Calculated properties

We ran optB88-vdW on Li2EuGeS4 in I-42m and found that its ΔH_f is -1.4 eV per atom. Measurements on WTe2 (Pmn21) find a = 6.282, c = 14.07 Å (Td orthorhombic, 300 K, powder XRD, on the paper's own axes). We ran PBE+D3 on Td-tungsten ditelluride and found that its cell parameter a is 3.484 Å, its cell length b is 6.268 Å and its unit-cell parameter c is 13.612 Å. We ran r2SCAN on Heusler Ni2HfGa and found that its ΔH_f is -0.6 eV per atom. In experiments on Ni3S2 (R32), a = 5.73, c = 7.13 Å (heazlewoodite). We ran r2SCAN on rhombohedral nickel subsulfide and found that its cell parameter a is 5.682 Å and its unit-cell parameter c is 7.045 Å.